{"formula": "NiAs2 (nickel arsenide)", "case": "(111) surface slab, ~10 Å thick, outermost As replaced by P", "xc": "GGA-PBE", "electron work function [eV]": 5.0}
{"formula": "ordered Mg0.4Cd0.4Hg0.2Te0.2Se0.8", "sg": "C2, #5", "case": "(1 0 0)-oriented surface, 9.7 Å thick film", "xc": "HSE06@PBE", "VBM depth below vacuum [eV]": 6.3}
{"formula": "CoNiTi2O6", "sg": "R3", "xc": "CHGNet 0.3.0 (machine-learned potential)", "remark": "not the ground state", "shear sound speed (polycrystalline) [km s⁻¹]": 2.981, "Debye temperature from elastic constants [K]": 456.1}
{"formula": "stishovite (SiO2)", "case": "(1 1 0)-oriented surface, 14.7 Å thick film", "xc": "GGA-PBE", "calculated band-gap energy [eV]": 4.0, "measured": "bulk SiO2 (P42/mnm): optical gap = 8.75 eV (single crystal, 290 K, optical absorption threshold)"}
{"formula": "Ni3Fe intermetallic", "sg": "Pmmn, #59", "case": "(1 0 0)-oriented surface, 6.0 Å thick film", "xc": "PW91", "electron work function [eV]": 4.9}
{"formula": "HfTa2C3 (hafnium tantalum carbide)", "sg": "Immm, #71", "case": "(0 1 0)-oriented surface, 6.7 Å thick film", "xc": "GGA-PBEsol", "electron work function [eV]": 3.4}
{"formula": "MgInAlO4 (magnesium indium aluminum oxide)", "sg": "R3m, #160", "case": "neutral native Al interstitial, 28 atoms per supercell, pure elements as reference", "xc": "r²SCAN", "remark": "doubtful: it includes the strain energy of another functional's geometry", "defect formation enthalpy ΔH_f [eV]": 4.1}
{"formula": "HfPtS4", "sg": "P2/m", "case": "sheet, 3 layers", "xc": "MACE-MPA-0+D3(BJ) (machine-learned potential)", "remark": "doubtful: the cells may differ in a second way, such as a distortion that only some of them made, so their differences needn't come from the stated change", "energy of cleavage [J/m^2]": 0.6}